Calculated properties

Y2S2Te (P-3m1) / optB88-vdW (remark: without LO-TO splitting) / highest-frequency Γ mode without LO–TO splitting 290 cm^-1
cubic MgV3N (Pm-3m) / N12 / electronic DOS in a window of about ±0.2 eV centered on the Fermi energy 1.481 states/eV per atom / G_VRH 39.00 GPa / polycrystalline Young's modulus (Hill) 109.5 GPa / elastic constant C11 238.9 GPa / elastic constant C12 164.2 GPa / elastic constant C44 40.13 GPa
tetragonal NaLiTe (P4_2/mmc) / PET-MAD-S 1.6 (machine-learned potential) / elastic constant C44 9.67 GPa / ν_VRH 0.290 / speed of sound (longitudinal, polycrystalline) 3.530 km/s / transverse acoustic velocity v_T in polycrystalline form 1.919 km/s / θ_D^el 210.6 K
Ba3As2 (P-3m1) / DFT (PBEsol) (remark: without LO-TO splitting) / highest-frequency Γ mode without LO–TO splitting 134 cm^-1
PdNb2S4Se2 (C2/m), +1% uniaxial strain along [010] / OFR2 / calculated electronic band gap 0.0 eV
tetragonal AgInSnSe4 (I-4) / DFT (PBEsol) / wavenumber of the lowest-lying optical phonon at the Brillouin zone centre (negative if imaginary) 45.82 cm^-1 / average κ_L at 300 K 2.010 W/(m K) / κ_L (⊥ c, 300 K) 1.954 W/(m K) / lattice thermal conductivity κ_L along c at 300 K 2.123 W/(m K) / isotopically pure lattice thermal conductivity κ_pure at 300 K, averaged over x, y and z 2.027 W/(m K); vs experiment: AgInSnSe4 (alloy, I-42d): thermal conductivity = 0.47 W/(m K) (295 K)
InAlO3 (R3m), +1% uniaxial strain along [11-20] / r2SCAN+rVV10 / E_strain 0.683 meV/atom / σ_uniaxial (tensile > 0) 2.128 GPa
tetragonal In4GaAl3P8 (I-4m2) / HISS+SOC / calculated smallest valence-to-conduction band gap at the same k-point 2.470 eV
tetragonal WNi4 (I4/m), -2% [100] uniaxial strain / DFT (PBEsol) / volume 11 A^3/atom; vs experiment: unstrained WNi4 (I4/m): volume = 11.67 Å³/atom (diffraction)
tetragonal AgCuIn4 (P4/mmm) / r2SCAN+D3(BJ) / ΔH_f 0.0 eV/atom
tetragonal AuGaSe2 (P4_2/m) / r2SCAN meta-GGA / a-axis lattice constant 6.203 Å / lattice constant c 6.406 Å / density ρ 5.722 g cm⁻³ / average nearest-neighbor distance ⟨d_NN⟩ 2.432 Å
rhombohedral Na2PtI6 (R-3), +1.5% [11-20] uniaxial strain / DFT-LDA / calculated electronic band gap 1.0 eV